ScMgZr [P4mm] | r2SCAN meta-GGA | volume: 23 Å³/atom
Ca2IrH6 [Fm-3m], element: H | PBEsol, harmonic | root-mean-square displacement of H along one axis at 298 K by PBEsol: 0.155 Å
Lu₃IrSiTe₂ [R3m, rhombohedral] | r2SCAN meta-GGA | net moment: 0.0 μB/atom
Li₂Mg₂PN [R-3m, rhombohedral] | r²SCAN+rVV10 | density: 2.14 g/cm³ | energy above competing phases: 314 meV/atom | cohesive energy: 3.11 eV/atom | states at Fermi level: 0.06 per eV per atom
CuScCl₄ [Pc, monoclinic] | HSE06 hybrid DFT | computed band gap: 3.5 eV
NaAlBr₄ [I4₁/a, tetragonal] | r2SCAN meta-GGA | electronic permittivity: 2.98
B2 TiOs [Pm-3m] | DFT (PBEsol) | phonon-limited resistivity at 300 K: 4 μΩ cm
Li₃MgPd₂Ge₂ [R-3m, rhombohedral] | r2SCAN meta-GGA | width of the clear window above the lowest plasmon: 0.00 eV | width of the hyperbolic range of photon energy: 0.00 eV | chroma C*: 28 | lightness L*: 71 | redness a*: 9 | yellowness b*: 27
PdP₄S₆ [F-43m, cubic] | r²SCAN+rVV10 | net moment: 0.0 μB/atom
hexagonal elpasolite Cs2NaAlF6 [R-3m] | r2SCAN meta-GGA | volume: 16 Å³/atom; vs expt.: volume 16.42 Å³/atom (diffraction)
SrAuZn [Pnma] | r²SCAN+rVV10 | energy of formation: -0.6 eV/atom
BiB3S6 [P21/c] | HSE06 hybrid DFT | computed least direct gap: 3.15 eV
full-Heusler Ba₂AuSb | HSE06 hybrid DFT | computed band gap: 1.0 eV
LiGaGe-type LiZnSb | HSE06 hybrid DFT | volume: 20 Å³/atom
paratellurite (TeO₂) | r2SCAN meta-GGA | energy of formation: -1.1 eV/atom; vs expt.: formation enthalpy -322.6 kJ/mol (298 K)
LiBiW2O8 [C2] | DFT (PBEsol) | net moment: 0.0 μB/atom
La(N₃)₃ [P-1, triclinic] | r2SCAN meta-GGA | density: 2.23 g/cm³ | cohesive energy: 4.75 eV/atom
LaAl [Cmcm, orthorhombic] | phonons alone in PBEsol, at 300 K | mean free path of electrons at 300 K: 6.7 nm
Ba3Sr2CaO6 [Pmm2] | r2SCAN meta-GGA | density: 5.28 g/cm³ | energy above competing phases: 60 meV/atom | cohesive energy: 5.25 eV/atom
BaTeS₃ [R3m, rhombohedral] | r2SCAN meta-GGA | density: 3.90 g/cm³ | energy above competing phases: 220 meV/atom | cohesive energy: 3.48 eV/atom
KLuO₂ [R-3m, rhombohedral] | r2SCAN meta-GGA | density: 6.72 g/cm³ | energy above competing phases: -166 meV/atom | cohesive energy: 5.73 eV/atom
AgF [Pm-3m] | r2SCAN meta-GGA | energy of formation: -1.1 eV/atom; vs expt.: AgF (Fm-3m): formation enthalpy -205 kJ/mol, or -1.06 eV per atom (at 298 K, from a thermochemical table)
TlCrS₂ [R3m, rhombohedral], start: HSE06 | G₀W₀@HSE06 | band gap by G0W0 from HSE06: 0.79 eV | least direct gap within one spin by G0W0 from HSE06: 2.19 eV | splitting of the conduction edge between the spins by G0W0 from HSE06: 0.24 eV | splitting of the valence edge between the spins by G0W0 from HSE06: 0.15 eV
BaHgPb [P6₃/mmc, hexagonal] | r²SCAN+rVV10 | density: 8.76 g/cm³ | energy above competing phases: 19 meV/atom | cohesive energy: 2.66 eV/atom | states at Fermi level: 0.09 per eV per atom